The (10-11) face of Al4CuNi2 (space group R-3m, #166) (10.4 Å thick) was studied in HISS, where its theoretical Eg equals 0.00 eV.
Within r2SCAN+SOC, the (010) face of ordered Ta0.5Nb0.5Ge2 (space group C2/m, #12) (10.1 Å thick) is found to have a theoretical Eg of 0.00 eV.
Within hybrid DFT (HSE06), the (100) face of AgS2Y (space group C2/m, #12) (13.0 Å thick) is found to have a theoretical Eg of 3.06 eV.
Within DFT (PBEsol), the (010) face of BTe4Zr4 (space group C2/m, #12) (5.6 Å thick) is found to have a theoretical Eg of 0.00 eV.
Within hybrid DFT (HSE06), K3Ag3As2 (space group R-3m) is found to have a theoretical Eg of 1.90 eV.
The (11-20) face of BaCu2Se2 (space group P-3m1, #164) (8.3 Å thick) was studied in HISS+SOC, where its theoretical Eg equals 2.24 eV. As measured, bulk BaCu2Se2 (Pnma) has a band gap of 1.63 eV (diffuse reflectance).
Within hybrid DFT (HSE06), the (100) face of ordered Ge2.5Si1.5C (space group Imm2, #44) (3.6 Å thick) is found to have a theoretical Eg of 0.00 eV.
The (001) surface of PtPS (space group P213) (11.6 Å film) was studied in DFT (PBEsol), where its theoretical Eg equals 0.20 eV.
The (110) surface of Cr5Ir (space group P4/mmm) (4.0 Å film) was studied in DFT (r2SCAN) (remark: doubtful), where its theoretical Eg equals 0.00 eV.
The (100) face of Ba3CaSr2 (space group Cmmm, #65) (6.6 Å thick) was studied in hybrid DFT (HSE06), where its theoretical Eg equals 0.00 eV.
Within DFT (LDA), Hg2MgSSe2 (space group Cmc21, #36) is found to have a theoretical Eg of 0.22 eV.
Within DFT (r2SCAN), a (0001)-oriented film of RuV2 (approximately 13 Å thick, {111} in cubic notation) is found to have a theoretical Eg of 0.00 eV.